Simulation summary

molybdenum dinitride (MoN<sub>2</sub>) (P-6m2) by r²SCAN+rVV10 → formation energy -0.48 eV per atom
AlTaO4 (Cmmm) by r²SCAN+rVV10 → formation energy -3.21 eV per atom
UAl<sub>3</sub>Si (Cmmm) by r2SCAN → formation energy -0.21 eV per atom
indium oxyfluoride (InOF) (Fddd) by r2SCAN → formation energy -2.30 eV per atom
TbIrSn (P-62m) by r2SCAN → formation energy -0.93 eV per atom
α-lithium aluminum oxide by r²SCAN+rVV10 → formation energy -3.01 eV per atom [experiment: LiAlO2 (P41212): formation enthalpy = -1190 kJ/mol (298 K, Kubaschewski's thermochemical tables)]
ScZrOs<sub>2</sub> (Fm-3m) by r2SCAN → formation energy -0.55 eV per atom
Na<sub>2</sub>PbZnO<sub>4</sub> (P2/m) by r²SCAN+rVV10 → formation energy -1.54 eV per atom
Ca<sub>3</sub>YNi<sub>6</sub> (Amm2) by r2SCAN → formation energy -0.13 eV per atom
ThRu<sub>2</sub>Be<sub>3</sub> (P6/mmm) by r2SCAN → formation energy -0.23 eV per atom
BaScSi (P4/nmm) by PBE → formation energy -0.49 eV per atom
BaIr2Ga2 (P4/nmm) by PBE → formation energy -0.45 eV per atom
AuSbTe4 (P2/m) by r²SCAN+rVV10 → formation energy -0.05 eV per atom
ThRh<sub>3</sub>Si<sub>2</sub> (P6/mmm) by r²SCAN+rVV10 → formation energy -1.04 eV per atom
TiPt<sub>2</sub>Au (P4/nmm) by r2SCAN → formation energy -0.72 eV per atom
ThTeF<sub>2</sub> (Pmc2<sub>1</sub>) by r²SCAN+D4 → formation energy -3.25 eV per atom
KPmF<sub>4</sub> (P4/mmm) by r2SCAN → formation energy -4.00 eV per atom
RbPt2Ge2 (Fmmm) by PBE → formation energy -0.46 eV per atom
Ba<sub>2</sub>Pd<sub>3</sub>Ge (R-3m) by r2SCAN → formation energy -0.59 eV per atom
Ni2SbTe (P-6m2) by r2SCAN → formation energy -0.20 eV per atom
ZnSbF<sub>7</sub> (Imma) by r²SCAN+rVV10 → formation energy -2.53 eV per atom
MgWN<sub>2</sub> (P6<sub>3</sub>/mmc) by r2SCAN → formation energy -1.07 eV per atom
BaRhGa (P4/nmm) by r2SCAN → formation energy -0.65 eV per atom
strontium hexafluorosilicate (SrSiF<sub>6</sub>) (P4<sub>2</sub>/mcm) by r2SCAN → formation energy -3.78 eV per atom